Simulation summary

CaCu5-type LaCo$_{5}$ / rVV10 / electronic density of states near the Fermi level (within about 0.2 eV): 1.615 states/eV per atom / spin polarization near the Fermi level: -77.68 % / maximum local spin moment: 1.437 Bohr magnetons; vs measured: ordered moment 1.76 μB (for Co, 293 K, time-of-flight neutron powder diffraction)
Cd$_{2}$PtZn (P4/mmm, no. 123) / DFT-PBE / electronic density of states near the Fermi level (within about 0.2 eV): 0.361 states/eV per atom / average v$_{F}$: 9.201 10⁵ m/s
ZnZr$_{2}$NiIn (Cmmm, no. 65) / SCAN / electronic density of states near the Fermi level (within about 0.2 eV): 0.536 states/eV per atom
PdTe2 (P-3m1), +3.6% biaxial strain in the (0001) plane / DFT-PBE / electronic density of states near the Fermi level (within about 0.2 eV): 0.495 states/eV per atom / average v$_{F}$: 6.005 10⁵ m/s / E(ε) − E(0): 22.67 meV per atom / average in-plane stress (tensile positive): 3.754 GPa